Computed values

orthorhombic GeS<sub>2</sub> (#43) by r²SCAN+rVV10 and r²SCAN → frequency of the most intense Raman mode 339 cm-1, integrated intensity of the strongest Raman line as a percentage of the total 48, absolute Raman scattering efficiency of the strongest line 1800 ×10⁻⁹ per cm per sr, sum of the scattering efficiencies of all Raman lines 3700 ×10⁻⁹ per cm per sr, mean ε<sub>∞</sub> 4.84
IrPS (P213) by DFT (r2SCAN) → frequency of the most intense Raman mode 434 cm-1, integrated intensity of the strongest Raman line as a percentage of the total 34, absolute Raman scattering efficiency of the strongest line 770 ×10⁻⁹ per cm per sr, sum of the scattering efficiencies of all Raman lines 2300 ×10⁻⁹ per cm per sr, mean ε<sub>∞</sub> 13.02
orthorhombic As<sub>2</sub>O<sub>5</sub> (#19) by DFT (r2SCAN) → frequency of the most intense Raman mode 558 cm-1, integrated intensity of the strongest Raman line as a percentage of the total 25, absolute Raman scattering efficiency of the strongest line 170 ×10⁻⁹ per cm per sr, sum of the scattering efficiencies of all Raman lines 670 ×10⁻⁹ per cm per sr, mean ε<sub>∞</sub> 3.38
ZnAl<sub>2</sub>O<sub>4</sub> spinel (#227) by DFT (r2SCAN) → frequency of the most intense Raman mode 660 cm-1, integrated intensity of the strongest Raman line as a percentage of the total 67, absolute Raman scattering efficiency of the strongest line 12 ×10⁻⁹ per cm per sr, sum of the scattering efficiencies of all Raman lines 18 ×10⁻⁹ per cm per sr, mean ε<sub>∞</sub> 3.22
hexagonal NaSnN (#186) by r²SCAN+rVV10 and r²SCAN → frequency of the most intense Raman mode 497 cm-1, integrated intensity of the strongest Raman line as a percentage of the total 49, absolute Raman scattering efficiency of the strongest line 600 ×10⁻⁹ per cm per sr, sum of the scattering efficiencies of all Raman lines 1200 ×10⁻⁹ per cm per sr, mean ε<sub>∞</sub> 7.35
monoclinic TiSnO<sub>4</sub> (#8) by DFT (r2SCAN) → frequency of the most intense Raman mode 153 cm-1, integrated intensity of the strongest Raman line as a percentage of the total 15, absolute Raman scattering efficiency of the strongest line 320 ×10⁻⁹ per cm per sr, sum of the scattering efficiencies of all Raman lines 2200 ×10⁻⁹ per cm per sr, mean ε<sub>∞</sub> 5.13
rhombohedral SrCaNF (#160) by DFT (r2SCAN) → frequency of the most intense Raman mode 294 cm-1, integrated intensity of the strongest Raman line as a percentage of the total 78, absolute Raman scattering efficiency of the strongest line 1000 ×10⁻⁹ per cm per sr, sum of the scattering efficiencies of all Raman lines 1300 ×10⁻⁹ per cm per sr, mean ε<sub>∞</sub> 4.27
triclinic ZnAl<sub>2</sub>TeSe<sub>3</sub> (#1) by r²SCAN+rVV10 and r²SCAN → frequency of the most intense Raman mode 136 cm-1, integrated intensity of the strongest Raman line as a percentage of the total 33, absolute Raman scattering efficiency of the strongest line 1000 ×10⁻⁹ per cm per sr, sum of the scattering efficiencies of all Raman lines 3000 ×10⁻⁹ per cm per sr, mean ε<sub>∞</sub> 6.14
monoclinic BaP<sub>3</sub> (#12) by r²SCAN+rVV10 and r²SCAN → frequency of the most intense Raman mode 422 cm-1, integrated intensity of the strongest Raman line as a percentage of the total 48, absolute Raman scattering efficiency of the strongest line 7900 ×10⁻⁹ per cm per sr, sum of the scattering efficiencies of all Raman lines 16000 ×10⁻⁹ per cm per sr, mean ε<sub>∞</sub> 8.84
orthorhombic Ag<sub>3</sub>AsS<sub>4</sub> (#31) by DFT (r2SCAN) → frequency of the most intense Raman mode 349 cm-1, integrated intensity of the strongest Raman line as a percentage of the total 62, absolute Raman scattering efficiency of the strongest line 30000 ×10⁻⁹ per cm per sr, sum of the scattering efficiencies of all Raman lines 48000 ×10⁻⁹ per cm per sr, mean ε<sub>∞</sub> 7.45
monoclinic ZrSe<sub>3</sub> (#11) by r²SCAN+rVV10 and r²SCAN → frequency of the most intense Raman mode 302 cm-1, integrated intensity of the strongest Raman line as a percentage of the total 47, absolute Raman scattering efficiency of the strongest line 40000 ×10⁻⁹ per cm per sr, sum of the scattering efficiencies of all Raman lines 85000 ×10⁻⁹ per cm per sr, mean ε<sub>∞</sub> 9.30
chalcopyrite ZnGeP<sub>2</sub> (#122) by DFT (r2SCAN) → frequency of the most intense Raman mode 326 cm-1, integrated intensity of the strongest Raman line as a percentage of the total 46, absolute Raman scattering efficiency of the strongest line 3200 ×10⁻⁹ per cm per sr, sum of the scattering efficiencies of all Raman lines 7100 ×10⁻⁹ per cm per sr, mean ε<sub>∞</sub> 10.57 [experiment: electronic permittivity = 10.07 (chalcopyrite)]
Cu2B2SeS3 (C2) by DFT (r2SCAN) → frequency of the most intense Raman mode 352 cm-1, integrated intensity of the strongest Raman line as a percentage of the total 12, absolute Raman scattering efficiency of the strongest line 360 ×10⁻⁹ per cm per sr, sum of the scattering efficiencies of all Raman lines 3000 ×10⁻⁹ per cm per sr, mean ε<sub>∞</sub> 8.08
IrAsS (Pca21) by DFT (r2SCAN) → frequency of the most intense Raman mode 174 cm-1, integrated intensity of the strongest Raman line as a percentage of the total 25, absolute Raman scattering efficiency of the strongest line 740 ×10⁻⁹ per cm per sr, sum of the scattering efficiencies of all Raman lines 3000 ×10⁻⁹ per cm per sr, mean ε<sub>∞</sub> 13.68
rhombohedral CdSe (#160) by r²SCAN+rVV10 and r²SCAN → frequency of the most intense Raman mode 172 cm-1, integrated intensity of the strongest Raman line as a percentage of the total 33, absolute Raman scattering efficiency of the strongest line 43 ×10⁻⁹ per cm per sr, sum of the scattering efficiencies of all Raman lines 130 ×10⁻⁹ per cm per sr, mean ε<sub>∞</sub> 6.41 [experiment: CdSe (P63mc): electronic permittivity = 6.2]
rhombohedral ScAsO<sub>3</sub> (#160) by DFT (r2SCAN) → frequency of the most intense Raman mode 566 cm-1, integrated intensity of the strongest Raman line as a percentage of the total 22, absolute Raman scattering efficiency of the strongest line 110 ×10⁻⁹ per cm per sr, sum of the scattering efficiencies of all Raman lines 500 ×10⁻⁹ per cm per sr, mean ε<sub>∞</sub> 3.75
ZnSiF6 (R-3) by DFT (r2SCAN) → frequency of the most intense Raman mode 202 cm-1, integrated intensity of the strongest Raman line as a percentage of the total 54, absolute Raman scattering efficiency of the strongest line 20 ×10⁻⁹ per cm per sr, sum of the scattering efficiencies of all Raman lines 37 ×10⁻⁹ per cm per sr, mean ε<sub>∞</sub> 2.09
AlPO4 (C2) by DFT (r2SCAN) → frequency of the most intense Raman mode 286 cm-1, integrated intensity of the strongest Raman line as a percentage of the total 8, absolute Raman scattering efficiency of the strongest line 4.8 ×10⁻⁹ per cm per sr, sum of the scattering efficiencies of all Raman lines 61 ×10⁻⁹ per cm per sr, mean ε<sub>∞</sub> 2.02 [experiment: AlPO4 (P3221): electronic permittivity = 2.35 (along c, optical value quoted from Weber's handbook)]
chalcopyrite-type LiPN<sub>2</sub> by DFT (r2SCAN) → frequency of the most intense Raman mode 600 cm-1, integrated intensity of the strongest Raman line as a percentage of the total 83, absolute Raman scattering efficiency of the strongest line 200 ×10⁻⁹ per cm per sr, sum of the scattering efficiencies of all Raman lines 240 ×10⁻⁹ per cm per sr, mean ε<sub>∞</sub> 3.99
Li8SnO6 (R-3) by DFT (r2SCAN) → frequency of the most intense Raman mode 648 cm-1, integrated intensity of the strongest Raman line as a percentage of the total 37, absolute Raman scattering efficiency of the strongest line 43 ×10⁻⁹ per cm per sr, sum of the scattering efficiencies of all Raman lines 120 ×10⁻⁹ per cm per sr, mean ε<sub>∞</sub> 3.06
orthorhombic LaSb<sub>3</sub>O<sub>9</sub> (#63) by DFT (r2SCAN) → frequency of the most intense Raman mode 269 cm-1, integrated intensity of the strongest Raman line as a percentage of the total 25, absolute Raman scattering efficiency of the strongest line 130 ×10⁻⁹ per cm per sr, sum of the scattering efficiencies of all Raman lines 530 ×10⁻⁹ per cm per sr, mean ε<sub>∞</sub> 3.92
trigonal YSiBO<sub>5</sub> (#144) by DFT (r2SCAN) → frequency of the most intense Raman mode 920 cm-1, integrated intensity of the strongest Raman line as a percentage of the total 16, absolute Raman scattering efficiency of the strongest line 17 ×10⁻⁹ per cm per sr, sum of the scattering efficiencies of all Raman lines 110 ×10⁻⁹ per cm per sr, mean ε<sub>∞</sub> 3.20
orthorhombic Tb<sub>2</sub>TiO<sub>5</sub> (#62) by DFT (r2SCAN) → frequency of the most intense Raman mode 798 cm-1, integrated intensity of the strongest Raman line as a percentage of the total 18, absolute Raman scattering efficiency of the strongest line 180 ×10⁻⁹ per cm per sr, sum of the scattering efficiencies of all Raman lines 960 ×10⁻⁹ per cm per sr, mean ε<sub>∞</sub> 4.17
CuAu-ordered In<sub>0.5</sub>Al<sub>0.5</sub>As (#115) by r²SCAN+rVV10 and r²SCAN → frequency of the most intense Raman mode 75 cm-1, integrated intensity of the strongest Raman line as a percentage of the total 37, absolute Raman scattering efficiency of the strongest line 1700 ×10⁻⁹ per cm per sr, sum of the scattering efficiencies of all Raman lines 4700 ×10⁻⁹ per cm per sr, mean ε<sub>∞</sub> 9.79